Computed values

cubic Laves phase YCo2 [Fd-3m] / r²SCAN / energy of formation: -0.08 eV per atom
rhombohedral Ba$_2$TiPoO$_6$ [R$\bar{3}$] / an optimally tuned hybrid (PBE-based, with a spin-orbit correction) / theoretical excess of the least direct gap over the band gap, by the optimally tuned hybrid: 0.00 eV
cubic Li$_6$NiCl$_8$ [Fm$\bar{3}$m] / r²SCAN / energy of formation: -1.87 eV per atom
orthorhombic Li$_2$VI$_4$ [Cmmm] / HSE / theoretical least direct gap: 3.92 eV
trigonal MnPO$_3$F [P$\bar{3}$m1] / r²SCAN+rVV10 / energy of formation: -2.47 eV per atom
ZrMnP [Pnma] / r²SCAN / bulk modulus: 159 GPa
hexagonal Al$_3$BC$_3$ [P6$_3$/mmc] / HSE / theoretical band gap: 2.63 eV
cubic HfGeF$_6$ [Fm$\bar{3}$m] / r²SCAN0 / energy of formation: -3.33 eV per atom
tetragonal sodium lutetium fluoride [P4/mmm] / r²SCAN / density: 6.00 g/cm³ / energy above competing phases: 20 meV/atom
monoclinic KMo$_2$Cl$_5$F$_2$ [C2] / a study of an altermagnet's splitting in HSE06 (with r²SCAN's k-mesh correction) (remark: from a coarse k-mesh) / mean altermagnetic splitting in HSE06: 0.023 eV
MnSnF6 [R-3] / GGA-PBE / volume: 16.3 Å³ per atom [experiment: volume = 14.93 Å³/atom (diffraction)]
triclinic CsNaSn$_2$Se$_5$ [P$\bar{1}$] / r²SCAN+rVV10 / density: 4.70 g/cm³ / cohesive energy: 3.29 eV/atom
KVF6 [P-31c] / r²SCAN / net moment: 0.00 μB per atom
orthorhombic CaBiF$_7$ [P2$_1$2$_1$2] / r²SCAN / energy to give off F2: 1.68 eV per molecule / mass that the first step gives off as F2: 9.9 %
cubic Sr$_3$SbBr$_3$ [I4$_1$32] / HSEsol / energy of formation: -1.95 eV per atom
rhombohedral TiFe$_5$Si$_2$ [R$\bar{3}$m] / r²SCAN+rVV10 / density: 7.30 g/cm³ / energy above competing phases: 46 meV/atom / cohesive energy: 5.24 eV/atom / states at Fermi level: 0.23 per eV per atom
rhombohedral TaSCl [R3m] / HSE / theoretical least direct gap: 1.32 eV
monoclinic Te$_7$Br$_2$ [C2/m] / rev-vdW-DF2 / density: 5.95 g/cm³ / energy above competing phases: 44 meV/atom / states at Fermi level: 0.30 per eV per atom
CoMnO4H [P21212] / r²SCAN / volume: 7.7 Å³ per atom
triclinic Cs$_3$Fe$_5$O$_{10}$ [P1] / r²SCAN+U / density: 3.84 g/cm³ / energy above competing phases: 136 meV/atom
rhombohedral Na$_7$Mn$_2$Cl$_8$F$_3$ [R$\bar{3}$m] / r²SCAN+U / net moment: 0.00 μB per atom
orthorhombic Ho$_3$GaS$_6$ [Cmc2$_1$] / r²SCAN / volume: 22.5 Å³ per atom
tetragonal Ta$_2$RhB$_2$ [P4/mbm], spin-paired calculation / GGA-PBE / density: 13.51 g/cm³ / cohesive energy: 7.57 eV/atom / states at Fermi level: 0.57 per eV per atom
triclinic BaH$_3$BO$_4$ [P$\bar{1}$] / r²SCAN+rVV10 / bulk modulus: 59 GPa